Computed values

## N<sub>2</sub>NaTa (space group I-42d, #122)
PET-MAD-S 1.6 (machine-learned potential) results
remark: without LO-TO splitting
ω<sub>max</sub>(Γ): 882 1/cm

## CsKCaBrI3 (space group Imm2), on the lattice of CsRbCaBrI3
MACE-MPA-0 (machine-learned potential) results
remark: without LO-TO splitting
ω<sub>max</sub>(Γ): 179 1/cm

## GeZr2S3Se3 (space group P3m1), +0.75% biaxial strain in the (10-10) plane
r2SCAN+rVV10 results
remark: without LO-TO splitting
ω<sub>max</sub>(Γ): 340 1/cm

## La<sub>3</sub>NOS<sub>2</sub> (space group C2/m, #12), shear strain of +0.75% between the [100] and [010] directions
r²SCAN results
remark: without LO-TO splitting
ω<sub>max</sub>(Γ): 533 1/cm

## MgSe (space group P4<sub>2</sub>/mnm, #136), ε<sub>biax</sub> = +1.6% in the (100) plane
PBEsol+D4 results
remark: without LO-TO splitting
ω<sub>max</sub>(Γ): 311 1/cm

## Al<sub>3</sub>NP<sub>2</sub> (space group I-4m2, #119)
LDA results
remark: without LO-TO splitting
ω<sub>max</sub>(Γ): 544 1/cm

## BaN<sub>8</sub>OSi<sub>6</sub> (space group Imm2, #44)
PBEsol results
remark: without LO-TO splitting
ω<sub>max</sub>(Γ): 1123 1/cm

## α-Ga<sub>2</sub>O<sub>3</sub> (space group R-3c, #167), under biaxial strain of -3.6% in the (10-10) plane, other dimensions fixed
PBEsol results
remark: without LO-TO splitting
ω<sub>max</sub>(Γ): 758 1/cm
experiment: Ga2O3 (corundum, R-3c): highest zone-centre phonon 686.7 cm⁻¹ (film, Raman scattering)